DFT results

| compound | symmetry | system | method | remark | volume [Å³ per atom] | observed |
|---|---|---|---|---|---|---|
| Sr5Ag | P4/mmm | - | PET-MAD-S 1.6 (machine-learned potential) | - | 46.4 | - |
| AgCu2Sb4 | R-3m | - | HSE06 | doubtful: it relaxed to a cell whose proportions differ from the given one's by over 8% | 22.5 | - |
| Y2CoNi4Si3 | P-4m2 | -1% uniaxial strain along [100] | SOGGA | - | 14.2 | - |
| BiTeF | P3m1 | - | HSE06+D3 | - | 25.9 | - |
| LaLuAsBi | R3m | (0001) plane strained biaxially by +1.5% | r2SCAN | - | 30.0 | - |
| Ba₂SrFeS₆ | I4/m | - | PBEsol | - | 24.3 | - |
| Ir₂HgGa | P4₂/mmc | - | r2SCAN | - | 15.6 | - |
| KRuO3 | Pm-3m | - | MACE-MPA-0 (machine-learned potential) | - | 12.3 | - |
| In₂Si₂O₇ | Fd3̄m | (001) plane strained biaxially by +2% | MACE-MPA-0+D3(BJ) (machine-learned potential) | - | 10.0 | unstrained In2Si2O7 (C2/m): volume = 11.89 Å³/atom (300 K, diffraction) |
| K₂LiGaF₆ | Fm3̄m | under 5 GPa | vdW-DF3-opt2 | - | 11.7 | - |
| Ru9Al | P-6m2 | -1% biaxial strain in the (11-20) plane | PBEsol | - | 13.2 | - |
| KTlCl₂ | R3̄m | - | N12 | - | 32.4 | - |
| Sr₄AuZn₃ | Pmm2 | (001) plane strained biaxially by -3% | PET-MAD-S 1.6 (machine-learned potential) | - | 30.4 | - |
| Ca6SnSiO2 | P4/mmm | - | LDA | - | 20.3 | - |
| Zr₂Ti₂Zn | Cmmm | - | r2SCAN | - | 19.0 | - |
| VSCl | C2/m | - | r2SCAN+D3(BJ) | - | 18.2 | - |
| SrZn2Au2Al2 | R-3m | - | PBEsol | - | 20.1 | - |
| LiNbO3-type MgTiO3 | R3c | +2.25% uniaxial strain along [1-100] | HSE06 | - | 10.2 | unstrained MgTiO3 (R-3): volume = 10.25 Å³/atom (diffraction) |
| Sr₃In₃Ge₂NbO₁₄ | P321 | - | HSE06 | - | 14.9 | - |
| CO2 | C2/c | at 6 GPa | r2SCAN+D3(BJ) | - | 11.2 | CO2 (Pa-3) at ambient pressure: volume = 14.82 Å³/atom (150 K, diffraction) |
| HfRhGe | Pnma | - | HISS | - | 16.1 | - |
| full-Heusler TiFe₂Si | - | - | r2SCAN | - | 11.4 | - |
| CoFe₈Pt₃ | P2/m | - | SevenNet-0 (machine-learned potential) | - | 12.9 | - |
| Nb₃Ru₄Sn | R3̄m | - | r2SCAN | - | 15.9 | - |
| Sc4Hf2TlIn | P4/mmm | +0.75% biaxial strain in the (001) plane | HSE06 | - | 23.2 | - |
| Sn2CdS3 | I4/mmm | I4mm order | MACE-MPA-0 (machine-learned potential) | - | 24.4 | - |
| RbScTe₂ | P6₃/mmc | - | PBEsol | - | 32.9 | - |
| LiCa₂AgCl₆ | R3 | under 1 GPa | vdW-DF | - | 25.7 | - |
| corundum-type V₂O₃ | - | +3% uniaxial deformation along [112̄0] | PBEsol | doubtful | 9.5 | unstrained V2O3 (R-3c): volume = 9.88 Å³/atom (diffraction) |
| Sc₃Hf₂N₄ | R3̄m | -1% uniaxial deformation along [0001] | PBEsol | - | 12.6 | - |
| Zr4HfSiN2 | P-6m2 | - | PBEsol | - | 16.2 | - |
| Pb₂FeNbO₆ | Fm3̄m | +0.8% uniaxial deformation along [110] | HSE06 | not the ground state | 12.7 | - |